formula  symmetry  system  experimental value  method  remark  result
Ga2Al3O8  C2/m  -  -  r²SCAN  -  minimum first-shell coordination distance d$_{min}$ of Al 1.867 Å; maximum distance from Al to its first-shell neighbors 1.956 Å
Nb$_2$Mo  I4/mmm, no. 139  -  -  optB88-vdW  doubtful: it includes the strain energy of another functional's geometry  formation energy from the elements -0.09 eV/atom
orthorhombic PtGe  -  (001) plane strained biaxially by +3%, remaining dimensions unchanged  -  PET-OMat-S (machine-learned potential)  -  elastic strain energy 28.14 meV atom⁻¹; mean biaxial stress (tension positive) 8.099 GPa
černýite (Cu$_2$CdSnS$_4$)  -  under uniaxial strain of +2.4% in the [001] direction  -  r²SCAN  -  avg. transverse strain ε$_T$ -0.912 %
BiSBr  P-1  -  BiSBr (Pnma): volume = 26.00 Å³/atom (diffraction)  PET-OMAD-S+D3(BJ) (machine-learned potential)  -  average volume per atom 25.4 Å³ per atom
Al$_4$CO$_4$  Cmc2$_1$, no. 36  -  Al4CO4 (orthorhombic): refractive index = 1.985 (at 589 nm, least principal value)  HSE06+BSE  -  index of refraction n at a wavelength of 589 nm accounting for electron-hole attraction 1.904
ZrIr$_2$In  I4/mmm, no. 139  -  -  PBEsol  -  elastic stiffness coefficient c$_{13}$ 175.4 GPa; elastic stiffness coefficient c$_{33}$ 327.5 GPa; elastic stiffness coefficient c$_{44}$ 109.6 GPa; ħω_p,c 8.326 eV; ρλ figure of merit for c-axis transport 6.091 10⁻¹⁶ Ω m²; ν$_{VRH}$ 0.308
TaZnGaAl  I$\bar{4}$m2, no. 119  -  -  PBEsol  -  min. optical phonon freq. at Γ (imag. as negative) 110.9 1/cm; phonon-limited basal-plane resistivity at 300 K 16.21 micro-ohm cm; c-axis electron-phonon resistivity at 300 K 14.14 micro-ohm cm; e-ph coupling constant 0.257; electron MFP at 300 K 10.78 nm
ZnY$_2$O$_4$  Fd$\bar{3}$m, no. 227  -  -  rSCAN  -  effective mass of electrons 0.37 mₑ
thortveitite (Sc2Si2O7)  C2/m  +2.4% biaxial strain in the (001) plane  -  SevenNet-l3i5 (machine-learned potential)  -  elastic strain energy 9.297 meV atom⁻¹; mean biaxial stress (tension positive) 5.151 GPa
InAl$_3$BAs$_5$  R3m, no. 160  -  -  PET-OMat-S (machine-learned potential)  without LO-TO splitting  highest-frequency Γ mode without LO–TO splitting 607 1/cm
Ba$_2$TaO$_4$  I4/mmm, no. 139  at a pressure of 2 GPa  -  r²SCAN  -  min. optical phonon freq. at Γ (imag. as negative) 96.00 1/cm